film of orthorhombic FeB(001) on tetragonal InPS<sub>4</sub>(100)
functional: r²SCAN+rVV10 with HSE06 band edges
remark: this method failed a lab check: a barrier's change between two metals on one substrate
Schottky barrier Φ<sub>n</sub>: 1.75 eV
Schottky barrier Φ<sub>p</sub>: 1.71 eV

Zn<sub>3</sub>Au<sub>2</sub>NiSc<sub>3</sub> (space group P-62m, #189)
functional: DFT-r2SCAN
magnitude of the Au quadrupole coupling constant: 177 MHz
highest Au NQR frequency: 88.6 MHz

Au<sub>2</sub>BaSiS<sub>4</sub> (space group I222, #23)
functional: r²SCAN+rVV10
r.m.s. amplitude of vibration of silicon parallel to the a axis at 298 K: 0.095 Å
Si rms displacement from equilibrium along b, ⟨u_b²⟩^(1/2), at 298 K: 0.108 Å
Si c-axis RMS displacement at 298 K: 0.125 Å
r.m.s. amplitude of vibration of sulfur parallel to the a axis at 298 K: 0.117 Å
S rms displacement from equilibrium along b, ⟨u_b²⟩^(1/2), at 298 K: 0.123 Å
S c-axis RMS displacement at 298 K: 0.138 Å

In<sub>7</sub>AuCa<sub>2</sub> (space group P-4m2, #115)
functional: DFT-r2SCAN
magnitude of the Au quadrupole coupling constant: 163 MHz
highest Au NQR frequency: 81.4 MHz

tungsten diselenide (space group P-6m2, #187)
functional: r²SCAN + SOC
remark: The undoped crystal's own electrons and holes change the coefficient by 10 μV/K or more up to 10¹⁸ per cm³ at 900 K, and the second set's often at heavier doping and lower temperature too. Those values hang on the gap, and on giving electrons and holes the same relaxation time. r2SCAN usually makes a gap too narrow. HSE06 gives these bands a gap of 1.46 eV
undoped electrical conductivity over relaxation time along the c axis at 600 K: 8e-05 ×10¹⁸ per Ω m s
undoped electrical conductivity over relaxation time along the c axis at 900 K: 0.0051 ×10¹⁸ per Ω m s

SiO<sub>2</sub> with a Be<sub>3</sub>W metal gate
functional: DFT-r2SCAN
remark: a learned potential made the glass; the effective work function missed its lab check
unrelaxed work of separation: 1.901 J m⁻²

CaRh2IrC (space group P4/mmm), 193Ir Mössbauer spectrum
functional: DFT-r2SCAN
quadrupolar splitting for Ir: -2.46 mm/s
electric field gradient (EFG) V<sub>zz</sub> at iridium nuclei: -16.0 ×10²¹ V/m²
Ir-site field-gradient asymmetry parameter: 0.00

alpha-germanium monotelluride
functional: DFT-r2SCAN
isotropic shear modulus: 23.7 GPa
effective isotropic Young modulus Y: 56.9 GPa
orientation-averaged Poisson's ratio: 0.201
C11: 90.5 GPa
C12: 19.6 GPa
C13: 17.9 GPa
measured: shear modulus = 23.4 GPa (ultrasonic pulse-echo time of flight), Young's modulus = 50.9 GPa (resonant ultrasound spectroscopy at room temperature), Poisson's ratio = 0.25 (rhombohedral, ceramic, 300 K, derived from ultrasonic sound velocities)

tetragonal MoO<sub>2</sub>(101) on orthorhombic Si<sub>2</sub>N<sub>2</sub>O(100)
functional: r²SCAN+rVV10
remark: this method failed a lab check: work of separation
work of separation W<sub>sep</sub>: 2.96 J m⁻²

RuBaO<sub>4</sub>F (space group P-1, #2)
functional: DFT-r2SCAN
maximum integrated spin magnetization within an atomic sphere: 0.36 Bohr magnetons

SnZn<sub>2</sub>SiP<sub>4</sub> (space group I-4, #82), substitutional Gd impurity at the Zn site (Gd<sub>Zn</sub>), 2c position, (x, y, z) = (0, 0.5, 0.25)
functional: r²SCAN with HSE06 band edges
zero-phonon energy for hole capture at a centre of charge 0: 1.73 eV
Franck-Condon shift d<sub>FC</sub> for capture of a hole by a center of charge 0: 0.08 eV
emission peak energy for radiative hole capture in charge state 0: 1.65 eV
PL FWHM (300 K, hole capture, initial charge 0): 0.15 eV

TiPtO<sub>4</sub> (space group I4<sub>1</sub>md, #109)
functional: DFT-r2SCAN
one-dimensional rms displacement of Pt atoms at 0 K: 0.024 Å
one-dimensional rms displacement of Ti atoms at 0 K: 0.041 Å
one-dimensional rms displacement of O atoms at 0 K: 0.052 Å

orthorhombic Si<sub>2</sub>CN<sub>4</sub>(100) on SiO<sub>2</sub>(110) (I-42d)
functional: r²SCAN+rVV10
work of separation W<sub>sep</sub>: 1.21 J m⁻²
interface dipole potential: 0.20 eV

ordered Ba<sub>0.25</sub>Sr<sub>0.75</sub>F<sub>2</sub> (space group Pm-3m, #221), substitutional vanadium impurity at the Sr site, growth conditions giving the lowest defect formation energy
functional: r²SCAN with HSE06 band edges
charge-state +3 formation energy (E<sub>F</sub> at the VB maximum): -8.56 eV
charge-state +2 formation energy (E<sub>F</sub> at the VB maximum): -7.06 eV
charge-state +1 formation energy (E<sub>F</sub> at the VB maximum): -4.15 eV
charge-state 0 formation energy (E<sub>F</sub> at the VB maximum): 1.36 eV
charge-state -1 formation energy (E<sub>F</sub> at the VB maximum): 8.76 eV
charge-state -2 formation energy (E<sub>F</sub> at the VB maximum): 17.65 eV

Mn<sub>2</sub>YP<sub>2</sub> (space group I4/mmm, #139)
functional: r²SCAN + SOC
μ<sub>orb</sub> of Y (spins ∥ [0 1 0.59]): 0.002 Bohr magnetons
μ<sub>orb</sub> of Mn (spins ∥ [0 1 0.59]): 0.020 Bohr magnetons
orbital magnetic moment of yttrium with spins along the a axis: -0.003 Bohr magnetons
orbital magnetic moment of manganese with spins along the a axis: 0.014 Bohr magnetons

Pd<sub>2</sub>FeSe<sub>6</sub> (space group C2/m, #12)
functional: r²SCAN+rVV10
average Bader volume of Fe: 10.3 Å^3
average Bader volume of Pd: 15.3 Å^3
average Bader volume of Se: 25.2 Å^3

FeNb<sub>4</sub>Si<sub>3</sub> (space group I4/mcm, #140)
functional: r²SCAN + SOC
Fe orbital magnetic moment (spin quantization axis along c): 0.070 Bohr magnetons
orbital magnetic moment of iron with spins along the a axis: 0.075 Bohr magnetons

ZnSr<sub>2</sub>As<sub>2</sub> (space group Ibam, #72)
functional: r²SCAN+rVV10 and r²SCAN
polaron-renormalised hole mass: 0.62 m_e

Nb2MoO6 (space group C2/m)
functional: DFT-r2SCAN
paramagnetic Curie temperature θ<sub>p</sub>: -166 K

GaCa<sub>6</sub>N<sub>5</sub> (space group P6<sub>3</sub>/mcm, #193), N self-interstitial (N<sub>i</sub>)
functional: r²SCAN with HSE06 band edges
remark: further charges may be stable
(+3/+2) charge transition level above the VBM: 0.08 eV

Ir<sub>4</sub>Y<sub>5</sub>Si<sub>10</sub> (space group P4/mbm, #127)
functional: DFT-r2SCAN
electric field gradient (EFG) V<sub>zz</sub> at iridium nuclei: -7.97 ×10²¹ V/m²
Ir-site field-gradient asymmetry parameter: 0.57
magnitude of the Ir quadrupole coupling constant: 157 MHz
highest Ir NQR frequency: 82.8 MHz

Ca<sub>2</sub>SrF<sub>7</sub> (space group Cm, #8)
functional: r²SCAN shifted to the HSE06 gap
Abbe no.: 6.6

V<sub>4</sub>NaO<sub>10</sub> (space group P-1, #2)
functional: r²SCAN+U
valence-band effective DOS at room temperature: 6.8e+20 cm^-3
spacing between the uppermost valence band and the next one of like spin: 0.01 eV
E<sub>VBM</sub> − E<sub>VBM</sub>(opposite spin): 1.92 eV

HfNI (space group R-3m)
functional: HSE06 + SOC
Seebeck coefficient α at 600 K without doping: 263 μV K⁻¹

Fe<sub>2</sub>LaGeN (space group Cmcm, #63)
functional: DFT-r2SCAN
electric field gradient (EFG) V<sub>zz</sub> at iron nuclei: -1.96 ×10²¹ V/m²
Fe-site field-gradient asymmetry parameter: 0.06

ZnO (space group P3m1), electrons
functional: HSE06 + SOC
Seebeck coefficient at 600 K and a carrier concentration of 1e+18 cm⁻³: -405 μV K⁻¹

Pd8PtGe2 (space group C2/m)
functional: DFT-r2SCAN
electric field gradient (EFG) V<sub>zz</sub> at platinum nuclei: -3.29 ×10²¹ V/m²
Pt-site field-gradient asymmetry parameter: 0.38

Zn<sub>2</sub>IrSr<sub>2</sub> (space group C2/m, #12)
functional: DFT-r2SCAN
electric field gradient (EFG) V<sub>zz</sub> at iridium nuclei: 13.2 ×10²¹ V/m²
Ir-site field-gradient asymmetry parameter: 0.65
magnitude of the Ir quadrupole coupling constant: 260 MHz
highest Ir NQR frequency: 139 MHz

AuBa<sub>3</sub>P (space group P2<sub>1</sub>/m, #11)
functional: r²SCAN+rVV10
electric field gradient (EFG) V<sub>zz</sub> at gold nuclei: 12.5 ×10²¹ V/m²
Au-site field-gradient asymmetry parameter: 0.64
magnitude of the Au quadrupole coupling constant: 166 MHz
highest Au NQR frequency: 88.4 MHz

Sr2Pt6AlB (space group R-3m)
functional: DFT-r2SCAN
electric field gradient (EFG) V<sub>zz</sub> at platinum nuclei: -22.1 ×10²¹ V/m²
Pt-site field-gradient asymmetry parameter: 0.01

RuZrHf (space group I4mm, #107)
functional: DFT-r2SCAN
number of interstitial electrons per formula unit: 0.07

OsKCl<sub>6</sub> (space group R-3, #148)
functional: r²SCAN + SOC
Os orbital magnetic moment (spin quantization axis along c): -0.019 Bohr magnetons
Cl orbital magnetic moment (spin quantization axis along c): 0.015 Bohr magnetons
orbital magnetic moment of osmium with spins along the a axis: -0.021 Bohr magnetons
orbital magnetic moment of chlorine with spins along the a axis: 0.013 Bohr magnetons